Na3Sr3Sb2Bi, (10-10) film, about 14 Å thick (on the ordered crystal's own axes) by HISS -> computed direct band gap 1.011 eV
orthorhombic ordered W<sub>0.5</sub>Mo<sub>0.5</sub>S<sub>1.5</sub>Se<sub>0.5</sub> (space group Pmc2<sub>1</sub>), sheet, 1 monolayer by HSE06+D3 -> computed direct band gap 2.293 eV
(11-20)-oriented rhombohedral strontium indium tin oxide SrIn<sub>2</sub>SnO<sub>6</sub> surface (space group R-3), 8.3 Å thick layer by r2SCAN -> computed direct band gap 2.365 eV
As1 O5 Ta1, (100) film, about 10 Å thick, orientation given in the ordered crystal's axes, with sulfur in place of the outermost oxygen by HSE06 -> computed direct band gap 2.504 eV
(1 0 0)-oriented monoclinic Fe1 Sb1 Se1 surface (space group P2<sub>1</sub>/c), 11.3 Å thick layer by HISS -> computed direct band gap 1.489 eV
(0 0 1)-oriented orthorhombic Ac1 Br2 I1 surface (space group Cmcm), 9.5 Å thick layer by HSE06 -> computed direct band gap 4.307 eV
rhombohedral cesium beryllium phosphide Cs<sub>4</sub>BeP<sub>2</sub> (space group R-3m) by HSE06 -> computed direct band gap 1.990 eV
(1 1 0)-oriented monoclinic platinum silver oxide PtAgO<sub>2</sub> surface (space group C2/m), 8.8 Å thick layer by HSE06 -> computed direct band gap 0.583 eV
Na4SnSe4 (space group P-421c), (101) surface, 10.8 Å film by HSE06 -> computed direct band gap 2.706 eV
pyrite-type MgTe2 (space group Pa-3), (110) surface, 5.0 Å film by HSE06@PBE -> computed direct band gap 1.895 eV
monoclinic Sb2 Se1 Te2 (space group P2/m), sheet, 1 monolayer by HSE12 -> computed direct band gap 1.297 eV; vs experimental value: bulk Sb2 Se1 Te2 (alloy, R-3m): band gap = 0.24 eV (300 K, infrared transmission)
(0 1 0)-oriented monoclinic ordered PbCdS<sub>1.5</sub>Te<sub>0.5</sub> surface (space group Cm), 10.2 Å thick layer by HSEsol+SOC (remark: doubtful: the cells may differ in a second way, such as a distortion that only some of them made, so their differences needn't come from the stated change) -> computed direct band gap 1.480 eV